alpha-TeO2, under biaxial strain of +0.8% in the (001) plane; DFT (PBEsol); computed electronic band gap 2.7 eV; vs measured: unstrained TeO2 (P41212): optical gap = 3.5 eV
ordered SnS0.25Se0.75 in No. 6; HSE06@PBE; computed electronic band gap 1.0 eV; vs measured: SnS0.25Se0.75 (alloy, Pnma): band gap = 0.99 eV (77 K)
Co2HfGa2 in No. 139; DFT (PBEsol); computed electronic band gap 0.0 eV
CdZnV2O7 in No. 5, under biaxial strain of +1.5% in the (001) plane; DFT (PBE); computed electronic band gap 2.4 eV
Sc2S2Se in I-4m2, at 3 GPa; DFT (r2SCAN); computed electronic band gap 0.6 eV
Ba2SrZr3O9 in No. 38; vdW-DF-cx; computed electronic band gap 3.1 eV
α-cristobalite-like CO2; hybrid DFT (HSE06); computed electronic band gap 8.9 eV
Zn3SeTe2 in No. 156; DFT (LDA); computed electronic band gap 0.4 eV
CdGeP2 in R3m; DFT (LDA); computed electronic band gap 0.0 eV; vs measured: CdGeP2 (I-42d): band gap = 1.8 eV (0 K)
RuCu2Co2 in No. 139, keeping the RuRh2Co2 lattice; DFT (PBE); computed electronic band gap 0.0 eV
MgCdSiGeO6 in R3, +1.5% biaxial strain in the (0001) plane; revPBE; computed electronic band gap 2.7 eV
ZnTe in F-43m; mBJ; computed electronic band gap 2.3 eV; vs measured: band gap = 2.25 eV (sphalerite, at Γ)
α-B in No. 166, +0.75% strain applied along the [1-100] axis; HSE06@PBE; computed electronic band gap 2.1 eV; vs measured: unstrained B (phase not stated): band gap = 1.55 eV (298 K)
C40 VSi2, -2.4% strain applied along the [11-20] axis; DFT (r2SCAN); computed electronic band gap 0.0 eV; vs measured: unstrained VSi2 (P6222): band gap = 0 eV (a metal, no gap)
Ge4SSe2Te in Pm; GW (G0W0 from PBE); computed electronic band gap 1.0 eV
rutile HfO2; vdW-DF-cx; computed electronic band gap 3.8 eV; vs measured: HfO2 (P21/c): band gap = 5.9 eV